SCAN predicts that PbCaZr2O6 (I-42m) (remark: doubtful: it includes the strain energy of another functional's geometry) has an E_f of -3.18 eV/atom.

PBE0@PBE predicts that wurtzite SnC (P63mc) (+0.75% biaxial strain in the (0001) plane) has a calculated smallest valence-to-conduction band gap at the same k-point of 2.096 eV.

PBEsol predicts that Cs2Au2I3Cl3 (Fmm2, no. 42) has a calculated E_g of 0.67 eV.

PW91 predicts that LaNi2 (Fd-3m, no. 227) (cell parameters taken from ZrNi2) has a magnetic moment per atom of 0.00 μ_B/atom.

r2SCAN+D3(BJ) gives W2Mo2S7Se (P3m1, no. 156) (at 2 GPa) a volume of 17.6 Å^3/atom.

PBEsol predicts that a sheet of Ti2SSe3 (+1.5% uniaxial strain in its plane, at right angles to a shortest lattice vector) has a calculated E_g of 0.00 eV.

PET-OMat-S (machine-learned potential) gives ScVAlC (P-6m2, no. 187) an incompressibility of 111 GPa.

PBE predicts that a two-dimensional structure of RuOCl2 has an electronic density of states near the Fermi level (within about 0.2 eV) of 0.256 states/eV per atom.

PBE predicts that SrTi2HfO6 (R32) has an E_f of -2.89 eV/atom.

WC predicts that Ni3In2PBr (R3m, no. 160) (+2% biaxial (0001) strain at constant perpendicular cell length) has a calculated E_g of 0.00 eV.

PBEsol predicts that NaCuCdTe2 (P-4m2, no. 115) has an elastic stiffness coefficient c11 of 67.99 GPa, an elastic stiffness coefficient c12 of 22.32 GPa, an elastic stiffness coefficient c13 of 31.88 GPa, an elastic stiffness coefficient c33 of 66.62 GPa and an elastic stiffness coefficient c44 of -1.07 GPa.

PBE+D3(BJ) predicts that Ga2SeS (P-6m2, no. 187) has an E_f of -0.64 eV/atom.

r²SCAN predicts that Au2CuSn3 (R-3c, no. 167) has an electronic density of states near the Fermi level (within about 0.4 eV) of 0.327 states/eV per atom.

PET-OMAD-S (machine-learned potential) gives TiNbN2 (C2/m) (remark: without LO-TO splitting) a highest-frequency Γ mode without LO–TO splitting of 629 cm^-1.

When unstrained ZnIn2S4 (hexagonal, P63mc) is measured, the band gap is 2.4 eV (powder, UV-vis diffuse reflectance). optB88-vdW gives ZnIn2S4 (P63mc) (-3% uniaxial strain along [1-100], other dimensions held) (remark: doubtful: the gap is so narrow that the bands may be crossed or inverted) a calculated smallest valence-to-conduction band gap at the same k-point of 0.111 eV.

When GaPO4 (P3121) is measured, the band gap is 7.1 eV. r2SCANh gives α-gallium orthophosphate a calculated E_g of 6.04 eV.

r²SCAN predicts that a two-dimensional structure of InSbTe2Se (cell parameters taken from BiSbTe2Se) (remark: doubtful) has an E_vac − E_VBM of 5.75 eV.

r²SCAN gives Hf3ZrO8 (Amm2) (+1.6% biaxial strain in the (100) plane) a volume of 11.2 Å^3/atom.

vdW-DF-cx predicts that Ge6C5 (C2/m) has a calculated E_g of 0.00 eV.

PBEsol predicts that lithium gallium sulfide (Pca2_1, no. 29) has an E_f of -0.95 eV/atom.

HSEsol predicts that tetragonal PbTiO3 (P4mm) has a calculated smallest valence-to-conduction band gap at the same k-point of 4.037 eV.

r²SCAN gives Ti5Nb (Pmmm, no. 47) (biaxially strained by +2.4% in the (010) plane) an electronic density of states near the Fermi level (within about 0.2 eV) of 1.648 states/eV per atom.

PBE gives cubic Ba2BiSbO6 (+2.4% biaxial (001) strain at constant perpendicular cell length) a calculated smallest valence-to-conduction band gap at the same k-point of 2.460 eV.

PET-MAD-S 1.6 (machine-learned potential) predicts that SnSi5Ge6 (P3m1) has an incompressibility of 73 GPa.

rev-vdW-DF2 predicts that Ge2BiGaTe5 (P3m1, no. 156) (under uniaxial strain of +2% in the [1-100] direction) (remark: doubtful: the cells may differ in a second way, such as a distortion that only some of them made, so their differences needn't come from the stated change) has an electronic density of states near the Fermi level (within about 0.2 eV) of 0.373 states/eV per atom and a strain energy per atom of -0.106 meV/atom.

PBEsol predicts that a two-dimensional structure of Hf2TiS5Se has a conduction-band effective mass of 0.52 m_0.

PBEsol gives FeIr2Ni (P-6m2) a magnetic moment per atom of 0.31 μ_B/atom.

r²SCAN gives CuAu-I ordered InGaAs2 (P-4m2, no. 115) (+1.6% biaxial (001) strain at constant perpendicular cell length) an average nearest-neighbor distance ⟨d_NN⟩ of 2.546 angstrom, a shortest bond length from In to its first coordination sphere of 2.645 angstrom and a distance from In to its farthest first-shell neighbor of 2.645 angstrom.

PBE gives ZrTa2WC4 (Cmmm, no. 65) (biaxially strained by +2% in the (010) plane) a unit cell dimension a of 6.487 angstrom, a length of lattice vector b of 8.936 angstrom, a lattice constant c of 3.245 angstrom, a density of 12.10 g/cm³, an average nearest-neighbor distance ⟨d_NN⟩ of 2.223 angstrom and a shortest bond length from C to its first coordination sphere of 2.190 angstrom.

PBE gives GaAlAsP (Pm, no. 6) (under uniaxial strain of -3% in the [010] direction) an orientationally averaged effective hole mass (harmonic average) of 0.226 m_0.

PBE gives nickel diiodide (C2/m, no. 12) (under uniaxial strain of -2.4% in the [100] direction) a magnetic moment per atom of 0.00 μ_B/atom.

PET-OMat-S (machine-learned potential) predicts that RuCo2Ni (P4/mmm) (remark: not the ground state) has a VRH shear modulus G of 108.9 GPa, a Hill-averaged Young's modulus of 270.2 GPa, an elastic stiffness coefficient c11 of 348.5 GPa, an elastic stiffness coefficient c12 of 62.92 GPa, an elastic stiffness coefficient c13 of 130.5 GPa and an elastic stiffness coefficient c33 of 226.2 GPa.